DFT results

PtPdSi (space group F-43m) | DFT (r2SCAN) | density of states within about 0.2 eV of the Fermi level: 0.447 states/eV per atom | mean Fermi velocity: 6.694 10⁵ m/s
ScAgGa (space group P-6m2) | DFT (PBEsol) | density of states within about 0.2 eV of the Fermi level: 0.712 states/eV per atom | mean Fermi velocity: 4.306 10⁵ m/s | shear modulus (Hill average): 51.11 GPa | Young's modulus (Hill average): 130.2 GPa | elastic constant C11: 198.1 GPa | elastic constant C12: 76.60 GPa
LaRhGa3 (space group I4mm), on the lattice of LaRhSi3 | r²SCAN+rVV10+SOC | density of states within about 0.2 eV of the Fermi level: 0.518 states/eV per atom
TiMnRhPb (space group F-43m) | PBEsol+SOC | density of states within about 0.2 eV of the Fermi level: 0.443 states/eV per atom
La2Rh3Au (space group R-3m), on the lattice of La2Rh3Ni | hybrid DFT (HSE06) | density of states within about 0.2 eV of the Fermi level: 0.494 states/eV per atom
Ca2Mg3Pd2 (space group C2/m), +2% biaxial strain in the (001) plane, other dimensions held | r²SCAN+rVV10 | density of states within about 0.2 eV of the Fermi level: 0.493 states/eV per atom | energy relative to the unstrained cell: 6.052 meV/atom | mean in-plane stress, positive in tension: 2.026 GPa
LaIrGe3 (space group I4mm) | DFT (LDA) | density of states within about 0.2 eV of the Fermi level: 0.307 states/eV per atom
NbPt2 (space group Immm) | DFT (PBEsol) | density of states within about 0.2 eV of the Fermi level: 0.539 states/eV per atom | mean Fermi velocity: 6.191 10⁵ m/s
Mn2As (space group P4/nmm), +3% uniaxial strain along [100] | mTASK | density of states within about 0.2 eV of the Fermi level: 0.510 states/eV per atom | spin polarisation near the Fermi level: -42.82 % | largest spin moment on one atom: 4.332 μB; vs experiment: unstrained Mn2As (tetragonal, P4/nmm): ordered moment = 3.5 μB (for Mn, 290 K, Mn II site)
Ti5In (space group P-62m), -1% biaxial strain in the (0001) plane | DFT (LDA) | density of states within about 0.2 eV of the Fermi level: 0.996 states/eV per atom
WIrGe (space group F-43m) | PBEsol+SOC | density of states within about 0.2 eV of the Fermi level: 0.702 states/eV per atom | mean Fermi velocity: 3.451 10⁵ m/s
SrLa2Hg3 (space group P4/mmm), +3% shear strain between [100] and [001] | DFT (r2SCAN) | density of states within about 0.2 eV of the Fermi level: 0.918 states/eV per atom | energy relative to the unstrained cell: 1.832 meV/atom | shear stress: 0.673 GPa
ZnNiSb (space group F-43m) | r²SCAN+rVV10 | density of states within about 0.2 eV of the Fermi level: 0.354 states/eV per atom | mean Fermi velocity: 8.996 10⁵ m/s
TaW3B4 (space group Pmm2) | LAK | density of states within about 0.2 eV of the Fermi level: 0.336 states/eV per atom
NiPt (space group P4/mmm), on the lattice of RuPt | AM05 | density of states within about 0.2 eV of the Fermi level: 1.671 states/eV per atom | mean Fermi velocity: 3.011 10⁵ m/s | spin polarisation near the Fermi level: -65.86 % | largest spin moment on one atom: 0.796 μB; vs experiment: unstrained Ni0.5Pt0.5 (alloy, Fm-3m): ordered moment = 0.28 μB (for Ni, magnetic diffuse neutron scattering)
TaO2 (space group P-3m1) | DFT (LDA) | density of states within about 0.2 eV of the Fermi level: 0.703 states/eV per atom | mean Fermi velocity: 3.134 10⁵ m/s
Al2B2N2SbAs (space group Cm) | MS0 | density of states within about 0.2 eV of the Fermi level: 0.022 states/eV per atom
La4Mg3Ga (space group R-3m), at 1 GPa | DFT (r2SCAN) | density of states within about 0.2 eV of the Fermi level: 1.011 states/eV per atom
PbSi2Ge3 (space group Imm2) | DFT (PBEsol) | density of states within about 0.2 eV of the Fermi level: 0.081 states/eV per atom | shear modulus (Hill average): 39.04 GPa | Young's modulus (Hill average): 97.14 GPa | Poisson's ratio (Hill average): 0.244 | longitudinal speed of sound in a polycrystal: 4.569 km/s | transverse speed of sound in a polycrystal: 2.658 km/s
PtPdAgAl (space group P4mm) | DFT (LDA) | density of states within about 0.2 eV of the Fermi level: 0.251 states/eV per atom | mean Fermi velocity: 9.901 10⁵ m/s
Fe2CoGe (space group F-43m) | DFT (PBEsol) | density of states within about 0.2 eV of the Fermi level: 0.471 states/eV per atom | mean Fermi velocity: 3.832 10⁵ m/s | spin polarisation near the Fermi level: 30.27 % | shear modulus (Hill average): 86.67 GPa | Young's modulus (Hill average): 230.6 GPa | elastic constant C11: 283.9 GPa
TiNi2Al (space group Fm-3m) | WC | density of states within about 0.2 eV of the Fermi level: 0.858 states/eV per atom | mean Fermi velocity: 2.905 10⁵ m/s
Ti4Fe (space group I4/m), at 6 GPa | hybrid DFT (HSE06) | density of states within about 0.2 eV of the Fermi level: 0.823 states/eV per atom
NiGaGe (space group P4/nmm) | r²SCAN+rVV10 | density of states within about 0.2 eV of the Fermi level: 0.347 states/eV per atom
Sn7C (space group Pmm2) | MS2 | density of states within about 0.2 eV of the Fermi level: 0.183 states/eV per atom
RuNiGe2 (space group P4/mmm) | hybrid DFT (HSE06) | density of states within about 0.2 eV of the Fermi level: 0.276 states/eV per atom | mean Fermi velocity: 6.623 10⁵ m/s
SrMn2Sb2 (space group P-3m1) | MS-B86bl (remark: not the ground state; doubtful: it relaxed to a cell whose proportions differ from the given one's by over 8%) | density of states within about 0.2 eV of the Fermi level: 0.360 states/eV per atom | spin polarisation near the Fermi level: -57.35 % | largest spin moment on one atom: 4.363 μB
Pb2GeSn (space group P3m1) | DFT (PBEsol) | density of states within about 0.2 eV of the Fermi level: 0.214 states/eV per atom | shear modulus (Hill average): 14.30 GPa | Young's modulus (Hill average): 38.06 GPa | elastic constant C11: 56.93 GPa | elastic constant C12: 27.41 GPa | elastic constant C13: 26.91 GPa
TiSn (space group P63/mmc) | WC | density of states within about 0.2 eV of the Fermi level: 0.641 states/eV per atom | mean Fermi velocity: 2.897 10⁵ m/s
TiFeO3 (space group R3c) | DFT (PBEsol) | density of states within about 0.2 eV of the Fermi level: 0.713 states/eV per atom | largest spin moment on one atom: 3.222 μB; vs experiment: TiFeO3 (R-3): ordered moment = 4 μB (for Fe, approximate, neutron diffraction)
ordered MoSi0.5Ge0.5 (space group Pmmm) | BEEF-vdW | density of states within about 0.2 eV of the Fermi level: 0.859 states/eV per atom | mean Fermi velocity: 5.010 10⁵ m/s | Drude plasma energy (mean over directions): 7.223 eV | resistivity times mean free path, ρλ (mean over directions): 5.911 10⁻¹⁶ Ω m²
MnRh2Al3 (space group P4/mmm), +2% biaxial strain in the (110) plane | hybrid DFT (HSE06) | density of states within about 0.2 eV of the Fermi level: 0.268 states/eV per atom | spin polarisation near the Fermi level: -43.66 % | largest spin moment on one atom: 3.777 μB | energy relative to the unstrained cell: 8.471 meV/atom | mean in-plane stress, positive in tension: 4.444 GPa